When indium monotelluride (InTe) [P63/mmc, No. 194] is calculated with PBE0, the calculated lowest direct bandgap is 1.523 eV. When InTe (P63/mmc) is measured, the band gap is 2.1 eV (film, 1 layer, scanning tunnelling spectroscopy).